First-principles data

Crystal  Space group  Case  Functional  Remark  Result  lab value
Mg2CdZn2Se5  R3m  -  PET-OMat-S (machine-learned potential)  -  shear modulus (Hill average) 18.40 GPa; Young's modulus (Hill average) 48.93 GPa; elastic constant C11 73.82 GPa; elastic constant C12 36.68 GPa; elastic constant C13 31.33 GPa; elastic constant C33 85.16 GPa  -
TaRhPb  F-43m  -  PET-OMat-S (machine-learned potential)  -  longitudinal speed of sound in a polycrystal 4.088 km/s; transverse speed of sound in a polycrystal 1.869 km/s; elastic Debye temperature 228.4 K  -
cubic Zn$_{6}$ZrO$_{8}$  Fm$\bar{3}$m  -  PBEsol+U+D3(BJ)-ATM  -  lowest optical phonon at the zone centre (negative if imaginary) 58.92 cm⁻¹; mean electronic relative permittivity 4.926; long-wavelength refractive index (mean over directions) 2.220; birefringence (extraordinary less ordinary index) 0.000  -
tetragonal YPd$_{2}$B$_{2}$C  I4/mmm  -  LDA  -  theoretical band gap 0.00 eV  band gap 0 eV (a metal, no gap)
cubic Mg$_{2}$Si  -  +1% strain applied along the [111] axis  r²SCAN  without LO-TO splitting  highest zone-center phonon 287 cm-1  unstrained Mg2Si (Fm-3m): highest zone-centre phonon 266.9 cm⁻¹ (300 K, infrared-active TO mode)
tetragonal Ga$_{2}$AlAs$_{3}$  I$\bar{4}$m2  -  LDA  -  theoretical smallest direct gap 0.816 eV  -
tetragonal LaIr$_{2}$B$_{2}$N  I4/mmm  -  HSE03  -  lowest optical phonon at the zone centre (negative if imaginary) 104.2 cm⁻¹  -
MnTa2O6  C2/m  on the lattice of MnV2O6  PBEsol+DMFT  -  largest lasting moment of a d shell in the paramagnet 4.788 μB; largest instantaneous moment of a d shell 4.811 μB  -
Bi2Ge2O7  C2/m  at 12 GPa  GGA-PBEsol  -  lowest optical phonon at the zone centre (negative if imaginary) 50.58 cm⁻¹; mean electronic relative permittivity 5.509; long-wavelength refractive index (mean over directions) 2.347  -
tetragonal Ta$_{2}$Nb$_{5}$  I4/mmm  -  HSE  -  lowest optical phonon at the zone centre (negative if imaginary) 28.84 cm⁻¹  -
L12 Pt$_{3}$Sn  Pm$\bar{3}$m  -2% equibiaxial strain in (001)  HSE  -  lowest optical phonon at the zone centre (negative if imaginary) 91.25 cm⁻¹  -
hexagonal TiRu$_{2}$  P$\bar{6}$m2  -  PET-OMAD-S (machine-learned potential)  without LO-TO splitting  highest zone-center phonon 258 cm-1  -